{"compound": "Co2FeSnO6", "space_group": "R3", "method": "r²SCAN+U", "bandgap pressure coefficient α_P [meV/GPa]": -2.8, "computed band gap volume deformation potential [eV]": 0.56, "computed direct band gap deformation potential ∂E_g,dir/∂ln V [eV]": 1.14, "logarithmic volume derivative of the magnetic moment": 0.47, "hydrostatic bulk modulus [GPa]": 199}
{"compound": "C18H28N2O2", "space_group": "P-1", "method": "r²SCAN+rVV10", "bandgap pressure coefficient α_P [meV/GPa]": -46.4, "computed band gap volume deformation potential [eV]": 0.54, "computed direct band gap deformation potential ∂E_g,dir/∂ln V [eV]": -0.09, "hydrostatic bulk modulus [GPa]": 11.6}
{"compound": "AuScTe2", "space_group": "P-42_1m", "method": "r²SCAN+rVV10", "bandgap pressure coefficient α_P [meV/GPa]": -23.6, "computed band gap volume deformation potential [eV]": 1.36, "computed direct band gap deformation potential ∂E_g,dir/∂ln V [eV]": 1.33, "hydrostatic bulk modulus [GPa]": 57.9}
{"compound": "C11H10F2O2", "space_group": "P-1", "method": "r²SCAN+rVV10", "bandgap pressure coefficient α_P [meV/GPa]": -98.8, "computed band gap volume deformation potential [eV]": 1.04, "computed direct band gap deformation potential ∂E_g,dir/∂ln V [eV]": 1.23, "hydrostatic bulk modulus [GPa]": 10.5}
{"compound": "Cd2Ge7O16", "space_group": "P-4b2", "method": "DFT-r2SCAN", "bandgap pressure coefficient α_P [meV/GPa]": 58.5, "computed band gap volume deformation potential [eV]": -7.70, "computed direct band gap deformation potential ∂E_g,dir/∂ln V [eV]": -7.46, "hydrostatic bulk modulus [GPa]": 131}
{"compound": "NiPdF6", "space_group": "R-3", "method": "r²SCAN+U", "bandgap pressure coefficient α_P [meV/GPa]": 13.8, "computed band gap volume deformation potential [eV]": -0.65, "computed direct band gap deformation potential ∂E_g,dir/∂ln V [eV]": -0.88, "logarithmic volume derivative of the magnetic moment": -0.02, "hydrostatic bulk modulus [GPa]": 47.5}
{"compound": "K2Na3InO4", "space_group": "Pnnm", "method": "DFT-r2SCAN", "bandgap pressure coefficient α_P [meV/GPa]": 64.9, "computed band gap volume deformation potential [eV]": -3.12, "computed direct band gap deformation potential ∂E_g,dir/∂ln V [eV]": -3.12, "hydrostatic bulk modulus [GPa]": 48.0}
{"compound": "ordered In0.5Ga0.5Br2", "space_group": "P2/c", "method": "r²SCAN+rVV10", "bandgap pressure coefficient α_P [meV/GPa]": -240, "computed band gap volume deformation potential [eV]": 2.93, "computed direct band gap deformation potential ∂E_g,dir/∂ln V [eV]": 2.76, "hydrostatic bulk modulus [GPa]": 12.2}
{"compound": "AgSbS3", "space_group": "R-3", "method": "r²SCAN+rVV10", "bandgap pressure coefficient α_P [meV/GPa]": 20.3, "computed band gap volume deformation potential [eV]": -0.73, "computed direct band gap deformation potential ∂E_g,dir/∂ln V [eV]": -1.37, "hydrostatic bulk modulus [GPa]": 36.1}
{"compound": "Na2MoO4 (disodium molybdate)", "space_group": "Fddd", "method": "DFT-r2SCAN", "bandgap pressure coefficient α_P [meV/GPa]": -10.9, "computed band gap volume deformation potential [eV]": 0.40, "computed direct band gap deformation potential ∂E_g,dir/∂ln V [eV]": 0.82, "hydrostatic bulk modulus [GPa]": 36.7}
{"compound": "Ca5Bi3F", "space_group": "I4/mcm", "method": "r²SCAN+rVV10", "bandgap pressure coefficient α_P [meV/GPa]": 20.4, "computed band gap volume deformation potential [eV]": -0.83, "computed direct band gap deformation potential ∂E_g,dir/∂ln V [eV]": -0.83, "hydrostatic bulk modulus [GPa]": 40.7}
{"compound": "C16H12CdN10S2", "space_group": "P-1", "method": "r²SCAN+rVV10", "bandgap pressure coefficient α_P [meV/GPa]": -82.7, "computed band gap volume deformation potential [eV]": 1.14, "computed direct band gap deformation potential ∂E_g,dir/∂ln V [eV]": 0.89, "hydrostatic bulk modulus [GPa]": 13.8}
{"compound": "scheelite-type dysprosium orthoniobate", "method": "DFT-r2SCAN", "remark": "4f levels left out", "bandgap pressure coefficient α_P [meV/GPa]": 0.3, "computed band gap volume deformation potential [eV]": -0.04, "computed direct band gap deformation potential ∂E_g,dir/∂ln V [eV]": -0.92, "hydrostatic bulk modulus [GPa]": 144}
{"compound": "Ca2CuRh3O8", "space_group": "Cm", "method": "DFT-r2SCAN", "bandgap pressure coefficient α_P [meV/GPa]": 12.7, "computed band gap volume deformation potential [eV]": -1.47, "computed direct band gap deformation potential ∂E_g,dir/∂ln V [eV]": -1.80, "logarithmic volume derivative of the magnetic moment": -0.22, "hydrostatic bulk modulus [GPa]": 116}
{"compound": "KBeP", "space_group": "Pnma", "method": "DFT-r2SCAN", "bandgap pressure coefficient α_P [meV/GPa]": -36.1, "computed band gap volume deformation potential [eV]": 0.98, "computed direct band gap deformation potential ∂E_g,dir/∂ln V [eV]": -3.07, "hydrostatic bulk modulus [GPa]": 27.2}
{"compound": "ZnNi9O10", "space_group": "P-1", "method": "r²SCAN+U", "bandgap pressure coefficient α_P [meV/GPa]": 26.9, "computed band gap volume deformation potential [eV]": -5.66, "logarithmic volume derivative of the magnetic moment": 0.12, "hydrostatic bulk modulus [GPa]": 211}
{"compound": "CaMnSiO4", "space_group": "Pnma", "method": "r²SCAN+U", "bandgap pressure coefficient α_P [meV/GPa]": 10.4, "computed band gap volume deformation potential [eV]": -1.13, "computed direct band gap deformation potential ∂E_g,dir/∂ln V [eV]": -0.99, "logarithmic volume derivative of the magnetic moment": 0.05, "hydrostatic bulk modulus [GPa]": 108}
{"compound": "C12H8N4NiO2", "space_group": "P21/c", "method": "r²SCAN+rVV10", "bandgap pressure coefficient α_P [meV/GPa]": -60.8, "computed band gap volume deformation potential [eV]": 1.00, "computed direct band gap deformation potential ∂E_g,dir/∂ln V [eV]": 1.00, "logarithmic volume derivative of the magnetic moment": 0.10, "hydrostatic bulk modulus [GPa]": 16.4}
{"compound": "Ba2BiFeS5", "space_group": "Pnma", "method": "r²SCAN+rVV10", "bandgap pressure coefficient α_P [meV/GPa]": -59.5, "computed band gap volume deformation potential [eV]": 2.04, "computed direct band gap deformation potential ∂E_g,dir/∂ln V [eV]": 1.86, "logarithmic volume derivative of the magnetic moment": 0.12, "hydrostatic bulk modulus [GPa]": 34.3}
{"compound": "MoN2", "space_group": "P63/mmc", "method": "DFT-r2SCAN", "bandgap pressure coefficient α_P [meV/GPa]": -1.1, "computed band gap volume deformation potential [eV]": 0.36, "computed direct band gap deformation potential ∂E_g,dir/∂ln V [eV]": -2.94, "hydrostatic bulk modulus [GPa]": 337, "experiment": "MoN2 (3-layer polytype, R3m): bulk modulus 77 GPa (powder, 300 K, synchrotron XRD in diamond-anvil cell)"}
{"compound": "C4H4BrKN2O3", "space_group": "P2_1/c", "method": "r²SCAN+rVV10", "bandgap pressure coefficient α_P [meV/GPa]": 13.6, "computed band gap volume deformation potential [eV]": -0.26, "computed direct band gap deformation potential ∂E_g,dir/∂ln V [eV]": -0.26, "hydrostatic bulk modulus [GPa]": 19.1}
{"compound": "Bi2NiTiO6", "space_group": "P2_1/c", "method": "r²SCAN+U", "bandgap pressure coefficient α_P [meV/GPa]": -1.9, "computed band gap volume deformation potential [eV]": 0.33, "computed direct band gap deformation potential ∂E_g,dir/∂ln V [eV]": -0.03, "logarithmic volume derivative of the magnetic moment": 0.02, "hydrostatic bulk modulus [GPa]": 173}
{"compound": "LaZr3F15", "space_group": "R3m", "method": "DFT-r2SCAN", "bandgap pressure coefficient α_P [meV/GPa]": 64.8, "computed band gap volume deformation potential [eV]": -4.85, "computed direct band gap deformation potential ∂E_g,dir/∂ln V [eV]": -4.41, "hydrostatic bulk modulus [GPa]": 74.8}
{"compound": "kesterite-type copper magnesium tin selenide", "method": "DFT-r2SCAN", "bandgap pressure coefficient α_P [meV/GPa]": 41.8, "computed band gap volume deformation potential [eV]": -2.48, "computed direct band gap deformation potential ∂E_g,dir/∂ln V [eV]": -2.48, "hydrostatic bulk modulus [GPa]": 59.3}